Relaxed structures from a DFT study of interstitial Ar in Sb2S3 (Pnma)

They can include metastable forms and reference structures, such as a clean host or a free molecule. Learned potentials proposed many of the starting structures, and made any amorphous part.

A periodic cell (ArS72Sb48, charge -2), relaxed in r2SCAN+rVV10:
121
Lattice="0 11.4668 -11.2231 0 -11.4668 -11.2231 -11.522 0 -11.2231" pbc="T T T"
S -11.457 -0.59 -29.912
Sb -11.499 3.181 -29.693
Sb -9.659 -1.192 -28.118
Sb -11.483 -4.595 -27.367
S -7.671 1.426 -27.001
S -11.489 1.458 -27.006
S -7.655 -2.34 -26.334
Sb -9.576 2.563 -25.789
S -9.574 -5.252 -25.63
S -5.765 0.528 -24.198
S -9.588 0.559 -24.215
Sb -9.545 -3.232 -24.109
Sb -5.726 -3.164 -24.127
S -11.478 -8.049 -23.459
S -7.671 3.424 -23.365
S -11.458 3.52 -23.364
S -7.626 -4.295 -22.864
S -11.323 -4.468 -22.779
Sb -11.499 1.198 -22.473
S -7.901 6.847 -22.519
Sb -7.668 1.128 -22.448
Sb -3.812 1.155 -22.415
Sb -9.634 -6.913 -21.67
Sb -9.552 4.492 -21.604
Sb -5.764 4.516 -21.63
S -9.634 -1.479 -21.519
S -5.701 -1.478 -21.49
S -1.792 -1.445 -21.517
S -9.513 9.965 -21.471
S -5.734 2.238 -20.676
S -1.899 2.218 -20.672
S -9.642 -9.145 -20.624
S -9.556 2.239 -20.592
Sb -11.472 8.812 -20.337
Sb -3.808 -2.565 -20.188
Sb -11.506 -2.529 -20.151
Sb -7.677 -2.537 -20.219
Sb -7.661 8.897 -20.039
S -7.664 -6.23 -19.911
S -3.844 -6.182 -19.891
S -3.814 5.131 -19.881
S -7.618 5.153 -19.841
S -7.664 -0.46 -18.82
S -3.688 -0.491 -18.794
S -7.691 10.945 -18.612
Sb -7.663 -8.278 -18.425
Sb -7.657 3.099 -18.383
Sb -3.793 3.107 -18.362
S -5.669 -3.374 -18.154
S -9.617 -3.343 -18.049
S -1.896 -3.5 -17.925
S -5.734 8.019 -17.879
S -9.572 7.979 -17.836
S -9.57 -7.21 -17.152
S -9.598 4.232 -17.155
S -5.755 -7.217 -17.131
S -1.915 -7.224 -17.132
Sb -5.718 -1.143 -17.057
S -5.708 4.24 -17.149
S -1.921 4.255 -17.127
Sb -1.911 -1.195 -16.981
Sb -9.532 -1.103 -17.004
Sb -5.683 10.294 -16.91
Sb -7.671 -4.568 -16.247
Sb -3.803 -4.553 -16.242
Sb -11.471 -4.465 -16.123
Sb -7.631 6.901 -16.149
Sb -3.756 6.919 -16.1
S -7.662 1.467 -15.807
S -3.846 -10.04 -15.744
S -3.812 1.442 -15.661
S -7.586 -2.195 -15.503
S -3.883 -2.287 -15.393
S -0.011 -2.33 -15.178
S -11.415 -2.186 -15.217
S -3.792 9.199 -15.163
Sb -5.773 2.658 -14.553
Sb -5.758 -8.927 -14.516
Sb -1.922 -8.921 -14.494
S -9.452 -5.089 -14.455
Sb -9.601 2.537 -14.505
Sb -1.869 2.652 -14.538
S -1.968 -5.299 -14.441
S -5.926 -5.187 -14.449
S -5.682 6.255 -14.384
S -1.808 6.3 -14.385
S -1.897 -10.944 -12.974
S -9.569 0.503 -13.005
S -5.896 0.701 -13.001
S -1.793 0.689 -12.969
Sb -9.24 -3.12 -12.762
Sb -1.762 -3.471 -12.692
Sb -6.33 -3.355 -12.71
Sb -1.855 8.267 -12.681
Ar -3.921 -1.405 -12.546
S -3.84 3.574 -12.274
S -3.831 -8.043 -12.181
S -7.722 3.524 -12.177
S -3.849 7.17 -11.61
S -3.463 -4.495 -11.287
Sb -7.696 1.203 -11.313
S -0.237 7.031 -11.343
Sb -0.017 -10.295 -11.207
Sb -3.792 1.403 -11.153
Sb -1.817 4.678 -10.451
Sb -1.981 -6.878 -10.424
Sb -5.75 4.661 -10.435
S -5.832 -1.528 -10.165
S -1.896 -1.423 -10.208
S -1.932 2.316 -9.468
S -5.718 2.377 -9.481
Sb -3.786 -2.611 -9.038
S -0.027 -6.214 -8.646
S -0.004 5.181 -8.642
S -0.031 -0.466 -7.505
S -3.846 -0.533 -7.441
Sb 0.001 3.132 -7.162
Sb -3.833 3.21 -7.242
S -1.873 -3.411 -6.667
Sb -1.859 -1.131 -5.709
S -0.004 1.435 -4.534

A periodic cell (ArS72Sb48, charge -2), relaxed in r2SCAN+rVV10:
121
Lattice="0 11.4668 -11.2231 0 -11.4668 -11.2231 -11.522 0 -11.2231" pbc="T T T"
Sb -9.665 -1.184 -28.073
Sb -11.509 -4.583 -27.206
S -7.691 1.459 -27.009
S -7.704 -2.25 -26.302
Sb -9.638 2.579 -25.807
S -9.564 -5.164 -25.469
S -9.688 6.135 -25.369
S -9.622 0.56 -24.252
S -5.753 0.583 -24.298
Sb -5.805 -3.169 -24.138
Sb -9.609 -3.108 -23.849
S -7.673 3.506 -23.567
S -11.495 -8.047 -23.462
S -11.427 -4.34 -22.678
S -7.652 -4.296 -22.744
S -7.706 7.241 -22.695
Sb -11.405 1.156 -22.456
Sb -3.881 1.192 -22.523
Sb -7.657 1.254 -22.52
Sb -9.642 4.647 -21.984
Sb -5.717 4.645 -21.753
Sb -9.635 -6.95 -21.698
S -5.761 -1.286 -21.612
S -1.719 -1.335 -21.618
S -9.854 -1.329 -21.491
S -9.583 10.055 -21.342
S -9.568 2.448 -20.902
S -5.773 2.345 -20.813
S -1.926 2.26 -20.755
S -9.585 -9.208 -20.671
Sb -7.192 -2.851 -20.262
Sb -4.238 -2.772 -20.313
S -11.498 5.361 -20.054
S -7.623 5.389 -20.068
S -3.821 5.184 -19.988
Sb -7.687 8.934 -20.05
S -7.693 -6.276 -19.917
S -3.865 -6.219 -19.936
S -3.957 -0.728 -18.561
S -0.124 -0.567 -18.588
S -7.708 10.965 -18.56
Sb -7.677 -8.335 -18.452
S -7.417 -0.941 -18.543
Sb -0.009 3.117 -18.451
Sb -7.562 3.518 -18.469
Sb -3.846 3.2 -18.403
Ar -9.455 1.181 -18.188
S -9.626 8.024 -17.802
S -5.77 8.046 -17.818
S -9.559 -3.771 -17.728
S -1.994 -3.589 -17.709
S -5.71 -3.692 -17.424
S -9.633 -7.254 -17.172
S -5.761 -7.215 -17.164
S -1.914 -7.097 -17.173
S -1.927 4.264 -17.183
S -9.539 4.447 -17.181
S -5.656 4.434 -17.124
Sb -1.965 -1.274 -16.894
Sb -9.587 -1.558 -16.76
Sb -5.708 -1.274 -16.793
Sb -5.771 10.27 -16.789
Sb -7.746 6.913 -16.01
Sb -3.818 6.88 -16.006
Sb -7.625 -4.772 -15.911
Sb -3.791 -4.689 -15.913
S -3.789 -9.985 -15.821
S -3.86 1.448 -15.804
S -0.036 1.429 -15.797
S -11.503 1.458 -15.784
S -7.587 1.453 -15.74
S -11.487 -2.409 -15.052
S -0.002 -2.294 -15.055
S -3.928 9.147 -15.016
S -7.758 -2.495 -14.905
S -3.738 -2.466 -14.825
Sb -5.735 -8.865 -14.61
Sb -1.864 -8.893 -14.548
Sb -9.559 2.501 -14.501
Sb -5.742 2.527 -14.458
Sb -1.953 2.521 -14.53
S -5.831 6.213 -14.275
S -1.753 -5.307 -14.155
S -1.986 6.259 -14.22
S -5.749 -5.331 -14.11
S -1.912 -10.925 -13.041
S -9.561 0.47 -13.008
S -1.924 0.514 -12.999
S -5.7 0.501 -12.949
Sb -9.595 -3.2 -12.836
Sb -5.732 -3.217 -12.755
Sb -1.901 -3.202 -12.823
Sb -1.941 8.391 -12.65
S -3.814 -8.005 -12.285
S -0.02 3.496 -12.277
S -7.668 3.39 -12.219
S -3.82 3.436 -12.197
S -3.797 -4.276 -11.473
S -3.923 7.22 -11.516
S -0.087 7.2 -11.47
Sb -0.071 -10.382 -11.259
Sb -7.688 1.137 -11.226
Sb -3.77 1.166 -11.235
Sb -1.894 -6.943 -10.545
Sb -1.938 4.608 -10.499
Sb -5.788 4.563 -10.424
S -1.973 -1.451 -10.157
S -5.75 -1.446 -10.102
S -5.757 2.298 -9.434
S -1.891 2.378 -9.43
Sb -0.004 -2.629 -9.083
Sb -0.053 8.935 -9.069
Sb -3.845 -2.566 -8.878
S -0.004 -6.319 -8.733
S -0.087 -0.785 -7.308
S -3.806 -0.552 -7.337
Sb -0.01 3.431 -7.287
Sb -3.803 3.196 -7.228
S -1.957 -3.576 -6.485
Sb -1.919 -1.251 -5.655
Sb -0.028 -4.723 -4.736

A periodic cell (ArS36Sb24, charge +2), relaxed in HSE06:
61
Lattice="0 0 -11.2231 0 -11.4668 0 -11.522 0 0" pbc="T T T"
Sb -7.701 -10.299 -11.203
Sb -3.884 -10.276 -11.216
Sb -9.587 -6.963 -10.493
Sb -5.797 -6.953 -10.454
Sb -1.96 -6.937 -10.471
S -5.751 -1.682 -10.157
S -9.525 -1.626 -10.195
S -1.755 -1.563 -10.185
S -9.635 -9.152 -9.462
S -5.783 -9.197 -9.477
S -1.954 -9.145 -9.473
Sb -11.421 -3.036 -9.462
Sb -3.705 -2.738 -9.048
Sb -7.637 -2.767 -8.907
S -0.033 -6.229 -8.757
S -7.68 -6.286 -8.733
S -3.862 -6.255 -8.742
S -4.121 -0.436 -7.948
Ar -10.948 -0.058 -7.708
S -7.637 -0.674 -7.379
Sb -7.679 -8.235 -7.17
Sb -3.831 -8.208 -7.164
Sb -0.011 -8.151 -7.178
S -2.455 -11.234 -7.013
S -5.578 -3.459 -6.67
S -9.555 -3.418 -6.527
S -1.764 -3.172 -6.378
S -5.795 -7.157 -5.887
S -9.587 -7.144 -5.914
S -1.942 -7.115 -5.901
Sb -5.671 -1.143 -5.92
Sb -9.252 -1.308 -5.333
Sb -1.852 -1.149 -4.953
Sb -11.244 -4.576 -4.874
Sb -7.39 -4.623 -4.889
Sb -3.52 -4.542 -4.898
S -7.72 -10.076 -4.554
S -0.058 -9.972 -4.576
S -3.927 -9.969 -4.485
S -7.45 -2.269 -3.937
S -3.77 -2.333 -3.739
S -11.241 -2.452 -3.621
Sb -9.638 -8.997 -3.295
Sb -1.967 -8.921 -3.256
Sb -5.827 -8.955 -3.241
S -5.613 -5.145 -3.152
S -9.362 -5.255 -3.148
S -1.804 -5.222 -3.089
S -1.934 -10.938 -1.762
S -9.629 -10.973 -1.748
S -5.808 -10.942 -1.7
Sb -9.381 -3.271 -1.65
Sb -1.894 -3.188 -1.715
Sb -5.713 -3.263 -1.461
S -7.728 -8.063 -0.951
S -3.867 -8.062 -1.002
S -0.01 -8.037 -1.013
S -11.374 -4.34 -0.416
S -7.544 -4.448 -0.262
S -3.751 -4.28 -0.309
Sb -0.017 -10.277 -0.057

A periodic cell (ArS36Sb24, charge +1, net moment 1 μB), relaxed in HSE06 with forces of up to 0.23 eV/Å left:
61
Lattice="0 0 -11.2231 0 -11.4668 0 -11.522 0 0" pbc="T T T"
Sb -5.745 -6.868 -10.579
Sb -1.842 -6.802 -10.581
Sb -9.576 -6.838 -10.525
S -5.695 -1.394 -10.251
S -1.916 -1.506 -10.155
S -9.582 -1.455 -10.112
S -1.876 -9.033 -9.621
S -9.567 -9.083 -9.534
S -5.727 -9.068 -9.548
Sb -3.841 -2.93 -9.511
Sb -7.61 -2.468 -8.978
S -3.767 -6.135 -8.868
Sb -11.502 -2.584 -8.859
S -11.502 -6.211 -8.802
S -7.655 -6.162 -8.825
Ar -3.291 -11.093 -7.844
S -7.841 -0.367 -7.491
S -0.061 -0.591 -7.354
Sb -11.475 -8.191 -7.262
Sb -7.651 -8.118 -7.278
Sb -3.817 -7.999 -7.241
S -4.697 -1.975 -6.885
S -5.539 -3.828 -6.584
S -9.545 -3.41 -6.584
S -1.929 -3.675 -6.488
S -9.586 -7.084 -6.025
S -1.831 -7.092 -5.957
S -5.735 -7.011 -5.98
Sb -9.739 -1.119 -5.797
Sb -6.138 -0.338 -5.67
Sb -2.071 -1.544 -5.334
Sb -0.054 -4.654 -4.858
Sb -3.901 -4.772 -4.779
Sb -7.779 -4.527 -4.687
S -0.011 -9.974 -4.592
S -3.848 -9.906 -4.606
S -7.731 -9.763 -4.608
S -0.062 -2.308 -3.947
S -3.775 -2.536 -3.726
S -7.66 -2.323 -3.67
Sb -9.698 -8.855 -3.289
Sb -1.917 -8.889 -3.343
Sb -5.736 -8.819 -3.298
S -1.723 -5.299 -2.999
S -5.823 -5.217 -3.002
S -9.605 -5.139 -3.017
S -9.574 -10.853 -1.793
S -1.901 -10.876 -1.802
S -5.758 -10.845 -1.833
Sb -5.912 -3.055 -1.781
Sb -1.792 -3.232 -1.648
Sb -9.59 -3.126 -1.512
S -11.484 -7.992 -1.052
S -7.657 -7.966 -1.053
S -3.823 -7.958 -1.096
S -3.775 -4.27 -0.454
S -7.669 -4.13 -0.278
S -11.434 -4.266 -0.235
Sb -7.675 -10.201 -0.075
Sb -3.818 -10.193 -0.116
Sb -0.001 -10.204 -0.035

A periodic cell (ArS36Sb24), relaxed in HSE06:
61
Lattice="0 0 -11.2231 0 -11.4668 0 -11.522 0 0" pbc="T T T"
Sb -1.922 -6.81 -10.692
Sb -9.575 -6.866 -10.566
Sb -5.793 -6.869 -10.58
S -9.612 -1.498 -10.185
S -5.793 -1.501 -10.186
S -1.938 -1.478 -10.056
S -1.935 -9.012 -9.661
S -9.634 -9.076 -9.519
S -5.742 -9.078 -9.524
Sb -11.504 -2.665 -8.959
Sb -3.889 -2.664 -8.962
Sb -7.699 -2.587 -8.964
S -3.838 -6.098 -8.888
S -0.012 -6.111 -8.88
S -7.682 -6.228 -8.819
S -7.684 -0.641 -7.371
Sb -7.67 -8.197 -7.271
Sb -11.453 -7.996 -7.31
Sb -3.89 -7.98 -7.318
S -11.381 -0.794 -7.335
S -3.984 -0.792 -7.341
Ar -1.925 -10.223 -6.91
S -1.911 -3.643 -6.611
S -9.536 -3.587 -6.531
S -5.808 -3.589 -6.533
S -9.54 -7.083 -5.982
S -5.805 -7.084 -5.981
S -1.912 -7.061 -5.978
Sb -9.563 -1.299 -5.656
Sb -5.792 -1.302 -5.662
Sb -1.912 -1.478 -5.559
Sb -7.657 -4.631 -4.851
Sb -11.482 -4.681 -4.81
Sb -3.828 -4.684 -4.798
S -7.708 -10.027 -4.625
S -11.491 -10.025 -4.531
S -3.916 -10.039 -4.533
S -3.813 -2.405 -3.877
S -0.016 -2.403 -3.883
S -7.675 -2.431 -3.796
Sb -9.598 -8.962 -3.329
Sb -5.809 -8.972 -3.333
Sb -1.947 -8.965 -3.337
S -9.635 -5.262 -3.057
S -5.697 -5.264 -3.052
S -1.902 -5.239 -3.064
S -1.93 -10.913 -1.759
S -9.583 -10.906 -1.748
S -5.809 -10.908 -1.745
Sb -9.571 -3.227 -1.634
Sb -5.75 -3.223 -1.636
Sb -1.899 -3.202 -1.618
S -11.516 -8 -1.083
S -3.865 -8.004 -1.085
S -7.69 -8.018 -1.004
S -7.662 -4.287 -0.354
S -11.514 -4.25 -0.34
S -3.806 -4.248 -0.345
Sb -7.7 -10.269 -0.036
Sb -3.843 -10.215 -0.029
Sb -0.033 -10.215 -0.039

A periodic cell (ArS36Sb24, charge -2), relaxed in HSE06:
61
Lattice="0 0 -11.2231 0 -11.4668 0 -11.522 0 0" pbc="T T T"
Sb -1.861 -6.894 -10.817
Sb -9.674 -6.951 -10.648
Sb -5.792 -6.833 -10.496
S -9.752 -1.315 -10.429
S -5.821 -1.286 -10.404
S -1.76 -1.242 -10.202
S -1.982 -9.049 -9.701
S -5.772 -9.106 -9.575
S -9.63 -9.119 -9.52
Sb -11.471 -2.487 -9.176
Sb -7.317 -2.748 -9.09
Sb -4.372 -2.768 -8.986
S -0.041 -6.185 -8.908
S -3.899 -6.12 -8.867
S -7.676 -6.238 -8.819
Sb -11.489 -8.082 -7.358
Sb -7.692 -8.208 -7.28
Sb -3.93 -8.001 -7.312
S -4.162 -0.926 -7.3
S -11.271 -0.771 -7.278
S -7.583 -0.773 -7.326
Ar -2.029 -10.373 -7.021
S -1.905 -3.729 -6.516
S -9.491 -3.698 -6.401
S -5.838 -3.682 -6.204
S -9.59 -7.114 -6.033
S -5.828 -7.095 -5.959
S -1.929 -7.108 -6.023
Sb -9.485 -1.357 -5.715
Sb -1.831 -1.592 -5.482
Sb -5.808 -1.315 -5.55
Sb -11.485 -4.733 -4.7
Sb -7.7 -4.702 -4.697
Sb -3.809 -4.725 -4.692
S -7.748 -9.972 -4.632
S -0.016 -10.008 -4.598
S -3.928 -9.998 -4.549
S -3.743 -2.437 -3.769
S -0.021 -2.414 -3.846
S -7.716 -2.528 -3.58
Sb -1.953 -8.97 -3.342
Sb -9.656 -8.941 -3.344
Sb -5.834 -8.928 -3.336
S -9.712 -5.283 -2.9
S -5.654 -5.337 -2.939
S -1.88 -5.253 -2.937
S -1.939 -10.952 -1.806
S -9.635 -10.919 -1.828
S -5.838 -10.892 -1.812
Sb -5.74 -3.222 -1.674
Sb -9.605 -3.164 -1.52
Sb -1.912 -3.176 -1.481
S -7.743 -8.024 -1.074
S -3.865 -8.028 -1.132
S -0.009 -8.03 -1.061
S -7.627 -4.254 -0.303
S -3.82 -4.268 -0.292
S -0.028 -4.287 -0.233
Sb -7.751 -10.269 -0.105
Sb -0.086 -10.506 -0.004
Sb -3.872 -10.218 -0.042

A periodic cell (ArS36Sb24, charge +2), relaxed in DD-RSH-CAM:
61
Lattice="0 0 -11.2231 0 -11.4668 0 -11.522 0 0" pbc="T T T"
Sb -7.702 -10.302 -11.201
Sb -3.884 -10.278 -11.215
Sb -9.588 -6.961 -10.493
Sb -5.796 -6.952 -10.454
Sb -1.96 -6.936 -10.473
S -5.75 -1.679 -10.157
S -9.526 -1.62 -10.196
S -1.754 -1.561 -10.188
S -9.635 -9.154 -9.46
S -5.785 -9.201 -9.475
S -1.954 -9.147 -9.471
Sb -11.42 -3.038 -9.461
Sb -3.702 -2.743 -9.05
Sb -7.638 -2.769 -8.907
S -0.033 -6.225 -8.755
S -7.68 -6.284 -8.731
S -3.861 -6.251 -8.74
S -4.12 -0.434 -7.954
Ar -10.951 -0.056 -7.712
S -7.637 -0.67 -7.38
Sb -7.678 -8.238 -7.168
Sb -3.831 -8.21 -7.164
Sb -0.01 -8.152 -7.175
S -2.457 -11.233 -7.021
S -5.576 -3.463 -6.673
S -9.553 -3.419 -6.526
S -1.763 -3.174 -6.379
S -5.796 -7.157 -5.881
S -9.586 -7.143 -5.908
S -1.943 -7.113 -5.897
Sb -5.669 -1.144 -5.919
Sb -9.252 -1.303 -5.333
Sb -1.85 -1.145 -4.955
Sb -11.248 -4.577 -4.873
Sb -7.391 -4.623 -4.892
Sb -3.523 -4.542 -4.898
S -7.722 -10.079 -4.558
S -0.061 -9.974 -4.582
S -3.927 -9.97 -4.491
S -7.446 -2.264 -3.936
S -3.771 -2.331 -3.734
S -11.242 -2.447 -3.619
Sb -9.64 -8.996 -3.296
Sb -1.969 -8.918 -3.257
Sb -5.827 -8.954 -3.243
S -5.613 -5.147 -3.15
S -9.361 -5.256 -3.148
S -1.803 -5.224 -3.089
S -1.934 -10.942 -1.765
S -9.63 -10.977 -1.75
S -5.807 -10.945 -1.701
Sb -1.891 -3.185 -1.714
Sb -9.381 -3.267 -1.649
Sb -5.712 -3.26 -1.457
S -7.728 -8.062 -0.951
S -3.867 -8.06 -1.004
S -0.01 -8.037 -1.014
S -11.374 -4.348 -0.417
S -7.543 -4.451 -0.256
S -3.749 -4.283 -0.305
Sb -0.018 -10.28 -0.055

A periodic cell (ArS36Sb24, charge +1, net moment 1 μB), relaxed in DD-RSH-CAM with forces of up to 0.17 eV/Å left:
61
Lattice="0 0 -11.2231 0 -11.4668 0 -11.522 0 0" pbc="T T T"
Sb -5.745 -6.865 -10.582
Sb -1.842 -6.801 -10.583
Sb -9.577 -6.836 -10.53
S -5.695 -1.392 -10.251
S -1.919 -1.5 -10.157
S -9.583 -1.446 -10.11
S -1.876 -9.036 -9.621
S -9.567 -9.085 -9.533
S -5.728 -9.07 -9.549
Sb -3.842 -2.927 -9.501
Sb -7.611 -2.472 -8.977
S -3.767 -6.132 -8.867
Sb -11.505 -2.589 -8.866
S -11.502 -6.21 -8.802
S -7.655 -6.16 -8.826
Ar -3.304 -11.093 -7.852
S -7.836 -0.367 -7.483
S -0.073 -0.595 -7.354
Sb -11.474 -8.194 -7.262
Sb -7.649 -8.119 -7.278
Sb -3.818 -7.999 -7.237
S -4.693 -1.975 -6.88
S -5.529 -3.826 -6.586
S -9.549 -3.412 -6.584
S -1.929 -3.683 -6.489
S -9.585 -7.082 -6.022
S -1.831 -7.094 -5.951
S -5.735 -7.002 -5.977
Sb -9.745 -1.117 -5.794
Sb -6.147 -0.353 -5.642
Sb -2.071 -1.543 -5.346
Sb -0.045 -4.651 -4.859
Sb -3.888 -4.777 -4.771
Sb -7.769 -4.521 -4.691
S -0.011 -9.98 -4.599
S -3.856 -9.913 -4.617
S -7.728 -9.764 -4.618
S -0.061 -2.304 -3.944
S -3.774 -2.535 -3.72
S -7.662 -2.311 -3.672
Sb -9.7 -8.857 -3.291
Sb -1.921 -8.893 -3.349
Sb -5.736 -8.819 -3.301
S -1.723 -5.299 -2.996
S -5.824 -5.216 -3
S -9.601 -5.134 -3.019
S -9.574 -10.857 -1.794
S -1.902 -10.883 -1.805
S -5.759 -10.849 -1.835
Sb -5.902 -3.054 -1.772
Sb -1.796 -3.223 -1.653
Sb -9.584 -3.119 -1.511
S -11.485 -7.991 -1.057
S -7.657 -7.964 -1.057
S -3.822 -7.958 -1.101
S -3.78 -4.267 -0.453
S -7.667 -4.13 -0.269
S -11.432 -4.265 -0.235
Sb -7.674 -10.201 -0.073
Sb -3.818 -10.195 -0.117
Sb 0 -10.208 -0.036

A periodic cell (ArS36Sb24), relaxed in DD-RSH-CAM:
61
Lattice="0 0 -11.2231 0 -11.4668 0 -11.522 0 0" pbc="T T T"
Sb -1.922 -6.81 -10.694
Sb -9.575 -6.865 -10.568
Sb -5.794 -6.868 -10.582
S -9.613 -1.496 -10.188
S -5.795 -1.499 -10.189
S -1.939 -1.475 -10.06
S -1.936 -9.014 -9.66
S -9.634 -9.078 -9.517
S -5.742 -9.08 -9.523
Sb -11.505 -2.668 -8.962
Sb -3.89 -2.666 -8.964
Sb -7.7 -2.59 -8.965
S -3.839 -6.094 -8.888
S -0.012 -6.107 -8.879
S -7.682 -6.226 -8.817
S -7.684 -0.64 -7.371
Sb -7.67 -8.2 -7.269
Sb -11.45 -7.995 -7.308
Sb -3.891 -7.979 -7.317
S -11.383 -0.792 -7.337
S -3.982 -0.79 -7.343
Ar -1.925 -10.222 -6.912
S -1.911 -3.647 -6.61
S -9.537 -3.59 -6.53
S -5.806 -3.592 -6.533
S -9.539 -7.08 -5.977
S -5.805 -7.082 -5.976
S -1.912 -7.061 -5.973
Sb -9.564 -1.298 -5.654
Sb -5.791 -1.301 -5.66
Sb -1.912 -1.477 -5.56
Sb -11.481 -4.683 -4.81
Sb -3.828 -4.686 -4.798
Sb -7.656 -4.633 -4.849
S -7.709 -10.03 -4.63
S -11.492 -10.027 -4.535
S -3.917 -10.042 -4.538
S -3.814 -2.403 -3.875
S -0.015 -2.402 -3.881
S -7.675 -2.426 -3.795
Sb -9.599 -8.961 -3.331
Sb -5.809 -8.971 -3.336
Sb -1.948 -8.964 -3.338
S -9.633 -5.263 -3.054
S -1.902 -5.239 -3.061
S -5.697 -5.266 -3.048
S -9.583 -10.909 -1.75
S -1.93 -10.916 -1.761
S -5.809 -10.912 -1.747
Sb -9.569 -3.222 -1.632
Sb -5.75 -3.218 -1.634
Sb -1.899 -3.196 -1.618
S -11.515 -7.998 -1.086
S -3.866 -8.003 -1.087
S -7.691 -8.017 -1.006
S -11.513 -4.25 -0.337
S -7.661 -4.288 -0.349
S -3.805 -4.248 -0.342
Sb -7.7 -10.271 -0.034
Sb -3.844 -10.218 -0.029
Sb -0.033 -10.217 -0.038

A periodic cell (ArS36Sb24, charge -2), relaxed in DD-RSH-CAM with forces of up to 0.10 eV/Å left:
61
Lattice="0 0 -11.2231 0 -11.4668 0 -11.522 0 0" pbc="T T T"
Sb -1.883 -6.885 -10.798
Sb -9.675 -6.937 -10.638
Sb -5.813 -6.833 -10.523
S -9.752 -1.318 -10.417
S -5.796 -1.278 -10.39
S -1.786 -1.259 -10.201
S -1.984 -9.052 -9.688
S -5.779 -9.1 -9.563
S -9.642 -9.118 -9.515
Sb -11.484 -2.504 -9.196
Sb -7.308 -2.766 -9.118
Sb -4.338 -2.801 -9.029
S -0.048 -6.173 -8.903
S -3.888 -6.111 -8.882
S -7.695 -6.239 -8.824
Sb -7.695 -8.211 -7.28
Sb -11.488 -8.073 -7.346
Sb -3.923 -7.994 -7.318
S -4.112 -0.953 -7.302
S -11.312 -0.795 -7.282
S -7.572 -0.784 -7.325
Ar -2.026 -10.348 -7.001
S -1.898 -3.758 -6.515
S -9.499 -3.707 -6.404
S -5.821 -3.689 -6.224
S -9.588 -7.113 -6.018
S -5.83 -7.096 -5.962
S -1.93 -7.106 -5.999
Sb -9.488 -1.366 -5.709
Sb -5.799 -1.319 -5.558
Sb -1.853 -1.578 -5.548
Sb -11.47 -4.716 -4.71
Sb -7.686 -4.712 -4.681
Sb -3.81 -4.729 -4.685
S -7.751 -9.981 -4.634
S -0.021 -10.006 -4.581
S -3.941 -10.005 -4.546
S -3.746 -2.444 -3.758
S -0.019 -2.41 -3.838
S -7.713 -2.512 -3.61
Sb -1.963 -8.96 -3.343
Sb -9.659 -8.939 -3.333
Sb -5.844 -8.93 -3.345
S -9.684 -5.279 -2.891
S -5.675 -5.335 -2.924
S -1.876 -5.261 -2.928
S -9.633 -10.917 -1.813
S -5.839 -10.89 -1.801
S -1.947 -10.95 -1.806
Sb -5.734 -3.202 -1.668
Sb -9.608 -3.151 -1.527
Sb -1.901 -3.169 -1.513
S -7.737 -8.02 -1.054
S -3.878 -8.019 -1.122
S -0.014 -8.039 -1.068
S -3.831 -4.258 -0.301
S -7.618 -4.241 -0.288
S -0.016 -4.284 -0.247
Sb -7.741 -10.273 -0.077
Sb -0.078 -10.48 -0.008
Sb -3.867 -10.227 -0.047
